DFT results

Calculations on Sn5Hg2Se3Te4 (Imm2) with HSE06 yield a calculated bandgap energy of 0.0 eV.
Calculations on BaSr₃Cd₄Bi₄S₂ (Amm2, no. 38) (at 1.5 GPa) with r²SCAN yield a calculated bandgap energy of 0.0 eV.
With vdW-DF2, we obtain for barium manganese germanide (BaMn₂Ge₂) (I4/mmm, no. 139) (AFM, alternating (001) planes) a calculated bandgap energy of 0.0 eV.
With r²SCAN, we obtain for MgSnBi₂ intermetallic (P4/mmm, no. 123) a calculated bandgap energy of 0.0 eV.
Calculations on 2H delafossite YCuO₂ (-4.5% biaxial strain parallel to (0001), zero out-of-plane strain) with GW (G₀W₀@r²SCAN) yield a calculated bandgap energy of 3.6 eV. When unstrained YCuO2 (phase not stated) is measured, the optical gap is 3.5 eV.
Calculations on Li2Se2BiPS2 (Pm) with MGGAC yield a calculated bandgap energy of 0.0 eV.
With HSE06, we obtain for CuInSe2 (Cmmm) (P2/m order with 67% unlike pairs) a calculated bandgap energy of 0.0 eV. Measurements on CuInSe2 (I-42d) find a band gap of 1.03 eV.
Calculations on B20 PtAl (under uniaxial strain of -2.4% in the [001] direction) with TASK yield a calculated bandgap energy of 0.0 eV. In experiments on unstrained PtAl (P213), the band gap is 0 eV (a metal, no gap).
With PBEsol, we obtain for ZnSiN2 (R-3m) a calculated bandgap energy of 0.0 eV.
Calculations on bismuth thallium fluoride (BiTlF₆) (Fm3̄m, no. 225) (under uniaxial strain of +2.4% in the [001] direction) with AM05 yield a calculated bandgap energy of 2.0 eV.
With HSE03, we obtain for cubic calcium fluoride (-3% biaxial strain parallel to (110)) a calculated bandgap energy of 9.2 eV. Experiment gives unstrained CaF2 (Fm-3m) a band gap of 12.0 eV.
Calculations on Ca2AsI (P3m1) (+3.38% shear strain between [0001] and [1-100]) with HSE06@PBE yield a calculated bandgap energy of 2.8 eV.
Calculations on A15 Cr3Rh (Pm-3n) (+3% shear strain between [110] and [001]) with HISS yield a calculated bandgap energy of 0.0 eV. Measurements on unstrained Cr3Rh (A15, Pm-3n) find a band gap of 0 eV (a metal, no gap).
Calculations on magnesium copper zinc phosphide (Mg₃Cu₂Zn₂P₄) (P3̄m1, no. 164) (under uniaxial strain of -1.6% in the [112̄0] direction) with r²SCAN yield a calculated bandgap energy of 0.0 eV.
Calculations on ordered MgTe₀.₂Se₀.₈ (Immm, no. 71) with WC yield a calculated bandgap energy of 0.9 eV.
Calculations on InGa₂BP₄ (P4̄m2, no. 115) with LAK yield a calculated bandgap energy of 1.0 eV.
With HSE06, we obtain for pyrochlore indium germanate (under uniaxial strain of -1.2% in the [110] direction) a calculated bandgap energy of 3.2 eV. In the lab, unstrained In2Ge2O7 (C2/m) shows a band gap of 4.43 eV.
Calculations on Ba₂FeCu₃Ga₁₀ intermetallic (Cm, no. 8) (at 10 GPa) with GAM yield a calculated bandgap energy of 0.0 eV.
With DD-r²SCANH, we obtain for potassium zirconium titanium oxide (K₂ZrTiO₆) (Cm, no. 8) (under uniaxial strain of +0.8% in the [100] direction) a calculated bandgap energy of 4.9 eV.
Calculations on lanthanum copper arsenide (LaCu₆As₂) (P4/mmm, no. 123) with LDA (VWN) yield a calculated bandgap energy of 0.0 eV.
With r²SCAN, we obtain for CaMnAsH (P4/nmm) (at 5 GPa) a calculated bandgap energy of 0.0 eV.
With HSE06, we obtain for chromium cobalt antimonide (CrCo₃Sb₄) (P3̄m1, no. 164) (parallel spin alignment) a calculated bandgap energy of 0.0 eV.
With HSE03, we obtain for niobium nickel silicide (NbNi₂Si) (Fm3̄m, no. 225) a calculated bandgap energy of 0.0 eV.
Calculations on high-pressure orthorhombic iron tetraphosphide with TASK yield a calculated bandgap energy of 1.2 eV. In the lab, FeP4 (monoclinic, P21/c) shows a band gap of 0.32 eV (300 K, thermal gap, twice the resistivity activation energy, resistivity vs temperature).